Within PBEsol, Fe5Sn in P-3m1 (-1.5% biaxial strain in the (0001) plane) is found to have an average volume per atom of 12.2 Å^3/atom. In experiments on unstrained CoPt (P4/mmm), the volume is 13.34 Å³/atom (diffraction). Within r2SCAN, fct CoPt (+1% uniaxial strain along [001]) is found to have an average volume per atom of 13.4 Å^3/atom. Within MACE-MPA-0 (machine-learned potential), intermetallic VCu2 in Cmcm, #63 is found to have an average volume per atom of 12.5 Å^3/atom. Experimentally, unstrained BaVAs2O8 (P21/c) has a volume of 13.99 Å³/atom (diffraction). Within PBEsol, BaVAs2O8 in C2/m, #12 (+1% biaxial strain in the (001) plane) is found to have an average volume per atom of 14.6 Å^3/atom. palladium platinum silicide (PdPtSi2) in P4mm, #99 was studied in PBEsol, where its average volume per atom equals 14.2 Å^3/atom. CaYPd4Si2P2 in P4mm, #99 (+3% uniaxial strain along [110]) was studied in LDA, where its average volume per atom equals 16.2 Å^3/atom. intermetallic AuCu2Ag in P4/mmm, #123 was studied in r2SCAN, where its average volume per atom equals 14.5 Å^3/atom. Within PET-OMat-S (machine-learned potential), intermetallic Pd2CuSn in Fm-3m, #225 (at 4 GPa) is found to have an average volume per atom of 15.4 Å^3/atom. In experiments on unstrained Al4CO4 (Cmc21), the volume is 12.46 Å³/atom (diffraction). aluminium tetraoxycarbide (Al4CO4) in Cmc2_1, #36 (+0.5% uniaxial strain along [001]) was studied in r2SCAN+D4, where its average volume per atom equals 12.3 Å^3/atom. Measurements on unstrained Fe (Im-3m) find a volume of 11.64 Å³/atom (10 K, diffraction). Within EAM (force field), bcc Fe in Im-3m (+2% biaxial strain in the (110) plane) is found to have an average volume per atom of 11.9 Å^3/atom. lithium barium ruthenium oxide (LiBa2RuO6) in Fm-3m, #225 was studied in N12, where its average volume per atom equals 12.8 Å^3/atom. Measurements on LaNiO3 (R-3c) find a volume of 11.25 Å³/atom (diffraction). LaNiO3 in R-3c was studied in r2SCAN+SOC, where its average volume per atom equals 11.1 Å^3/atom. WPdTe3Se in P3m1 was studied in PET-OMAD-S (machine-learned potential), where its average volume per atom equals 23.4 Å^3/atom. Experimentally, C18H12N6NiS4 (P-1) at ambient pressure has a volume of 12.44 Å³/atom (100 K, diffraction). Within LDA, C18H12N6NiS4 in P-1, #2 (at 4 GPa) is found to have an average volume per atom of 9.9 Å^3/atom. LaBi2O4Cl in P4/mmm, #123 was studied in PBEsol, where its average volume per atom equals 17.4 Å^3/atom. PdAuAgIn in F-43m was studied in MACE-MPA-0 (machine-learned potential), where its average volume per atom equals 18.1 Å^3/atom. As measured, C4H4GaI3N2 (P-1) at ambient pressure has a volume of 19.56 Å³/atom (123 K, diffraction). Within PET-MAD-S 1.6+D3(BJ) (machine-learned potential), C4H4GaI3N2 in P-1, #2 (at 6 GPa) is found to have an average volume per atom of 14.9 Å^3/atom. ZrAuF6 in Fm-3m was studied in PBEsol, where its average volume per atom equals 19.2 Å^3/atom. Within PBEsol, intermetallic Cu2In5 in C2/m, #12 is found to have an average volume per atom of 21.0 Å^3/atom. gold lithium germanide (Au4Li4Ge) in I4/mmm, #139 was studied in HSE06, where its average volume per atom equals 16.4 Å^3/atom. Within optB86b-vdW, indium bismuth selenide (In2BiSe) in P4/mmm, #123 is found to have an average volume per atom of 28.2 Å^3/atom. Within HSE06, Cs2Ca2PAs in I-4m2, #119 is found to have an average volume per atom of 36.2 Å^3/atom. lead zirconium nitride (PbZrN2) in R-3m, #166 was studied in SevenNet-0 (machine-learned potential), where its average volume per atom equals 15.2 Å^3/atom. Experiment gives C12H16Cl4N2O6Pt (P-1) at ambient pressure a volume of 11.36 Å³/atom (173 K, diffraction). C12H16Cl4N2O6Pt in P-1, #2 (at 8 GPa) was studied in LDA, where its average volume per atom equals 8.0 Å^3/atom. Experiment gives unstrained Mg2SiO4 (Pnma) a volume of 10.37 Å³/atom (diffraction). dimagnesium silicate (Mg2SiO4) in P-3m1, #164 (-0.8% biaxial strain in the (0001) plane) was studied in rMS-RPBEl, where its average volume per atom equals 10.7 Å^3/atom. Within MACE-MPA-0 (machine-learned potential), Ga2GeTe in Pmn2_1, #31 is found to have an average volume per atom of 27.3 Å^3/atom. Within PET-MAD-S 1.6 (machine-learned potential), Y2Cu4As5 in I4/mmm is found to have an average volume per atom of 17.7 Å^3/atom. PtNiSi in P4/nmm was studied in PBEsol, where its average volume per atom equals 12.5 Å^3/atom. Si3NbC2N2 in R3m was studied in PBEsol, where its average volume per atom equals 9.0 Å^3/atom. PbHgSTe in I-4m2 was studied in PBEsol, where its average volume per atom equals 26.8 Å^3/atom. Experimentally, Gd2O2Te (I4/mmm) has a volume of 19.67 Å³/atom (diffraction). Within MACE-MPA-0 (machine-learned potential), gadolinium oxytelluride (Gd2O2Te) in I4/mmm, #139 is found to have an average volume per atom of 20.0 Å^3/atom. Within MACE-MPA-0 (machine-learned potential), Ta2CN in I4_1/amd, #141 is found to have an average volume per atom of 11.2 Å^3/atom.